DFT results

compound  space group  case  expt.  functional  remark  result
ordered Mo0.5W0.5Rh2Cu  Cmmm  -  -  optB88-vdW  -  heat of formation -0.14 eV per atom
CdSnSSe  P-6m2  -  -  DFT (r2SCAN)  doubtful: the gap is so narrow that the bands may be inverted  average electron effective mass 0.10 m_0
Y3Sc3CuSi2  P-62m  -  -  HSE12  -  average DOS within approximately ±0.2 eV of the Fermi level 0.951 states/eV per atom
cadmium silicon phosphide (CdSiP2)  Pna21  constrained to the ZnSiP2 lattice  -  hybrid DFT (HSE06)  without LO-TO splitting  ω_max(Γ) 579 cm-1
ZrAu  P4/mmm  -  -  DFT (r2SCAN)  -  avg. NN distance rNN 2.983 Å; lattice constant a 3.121 Å; unit-cell parameter c 4.016 Å; avg. NN distance at the Zr site (12 neighbors) 3.029 Å
In5GaAs3PSb2  P1  -2.4% (010) biaxial strain  -  DFT (r2SCAN)  -  mean atomic volume 28.3 Å³ per atom
InAlBAs3  Pmn21  -  -  optB88-vdW  doubtful: it includes the strain energy of another functional's geometry  heat of formation -0.10 eV per atom
CrMn2Ni  P4/mmm  +0.75% uniaxial strain parallel to [100]  -  optPBE-vdW  doubtful  average DOS within approximately ±0.2 eV of the Fermi level 0.897 states/eV per atom; average Fermi velocity 2.152 10⁵ m/s; spin polarisation in the vicinity of the Fermi level -48.84 %; largest atomic spin magnetic moment 2.714 Bohr magnetons; strain energy 0.199 meV atom⁻¹; axial stress under uniaxial loading (tensile positive) 0.705 GPa
Ti2VMoN4  P-6m2  -  -  DFT (r2SCAN)  -  basal-plane ρe-ph at 300 K 37.91 uOhm cm; phonon-limited resistivity along the c axis at 300 K 540.7 uOhm cm; electron-phonon interaction constant lambda 0.544; conduction-electron mean free path at 300 K 2.499 nm
TiRu2RhAl2  P4mm  -  -  DFT (r2SCAN)  -  heat of formation -0.92 eV per atom
LiTlCl2  Cmcm  -  -  HSE06+BSE  -  ground-state direct-exciton binding energy 0.666 eV; energy of the lowest optically active exciton 4.018 eV; refractive index at 589 nm including excitonic effects 2.196
La2N  P4/mmm  -  -  DFT-PBEsol  -  heat of formation -0.90 eV per atom
CdPb3S3Se  Pmmm  -  -  HSEsol  -  calculated smallest direct gap 0.362 eV
orthorhombic tungsten diphosphide  -  +1% (100) biaxial strain  -  MS2  -  average DOS within approximately ±0.2 eV of the Fermi level 0.173 states/eV per atom
ordered LiSn0.5Ge0.5Se1.5S0.5  Cm  +1.6% (100) biaxial strain  -  DFT (r2SCAN)  -  mean atomic volume 24.6 Å³ per atom
Pb3Hg3Se5Te  P3m1  -  -  PET-OMAD-S (machine-learned potential)  -  heat of formation -0.22 eV per atom
ordered HgAs0.25P1.75  P1  -  -  DFT-PBEsol  -  G_VRH 30.50 GPa; Hill-averaged Young's modulus 78.76 GPa; highest Γ-point phonon frequency of the simulation cell 450.0 cm-1; energy of mixing ΔE_mix (reference states: HgP2 and HgAs2, both in space group Pna21) 7.352 meV atom⁻¹; Poisson's ratio (Voigt–Reuss–Hill average) 0.291; isotropic aggregate VP 3.969 km/s
LiZn2AlO4  I-42m  -  -  DFT-PBEsol  -  elastic modulus C13 110.1 GPa; elastic modulus C33 158.1 GPa; elastic modulus C44 76.72 GPa; Poisson's ratio (Voigt–Reuss–Hill average) 0.331; isotropic aggregate VP 6.501 km/s; transverse elastic wave velocity in the polycrystal 3.269 km/s
ordered Si0.5Ge0.5  P3m1  at a pressure of 4.5 GPa  Si0.5Ge0.5 (diamond-type random alloy, Fd-3m): highest zone-centre phonon = 490 cm⁻¹ (film, 300 K, Raman scattering)  hybrid DFT (HSE06)  without LO-TO splitting  ω_max(Γ) 441 cm-1
Cs2LiAg3Cl4I2  P1  -  -  r2SCAN+D3(BJ)-ATM+SOC  doubtful: it includes the strain energy of another functional's geometry  energy of mixing ΔE_mix (reference states: CsLi2Cl2I and CsAg2Cl2I, both in space group P21/m) 7.046 meV atom⁻¹
Tl6WO12  R-3  -  -  r2SCAN+rVV10  -  calculated band gap 0.58 eV
ordered Al0.75Ga0.25Sb0.75P0.25  R3m  -  -  hybrid DFT (HSE06)  -  heat of formation -0.32 eV per atom
Al2O3  P63/mmc  -  Al2O3 (R-3c): volume = 8.53 Å³/atom (diffraction)  PET-MAD-S 1.6 (machine-learned potential)  -  mean atomic volume 9.1 Å³ per atom
InGeS3  C2/m  -  -  DFT (LDA)  -  heat of formation -0.49 eV per atom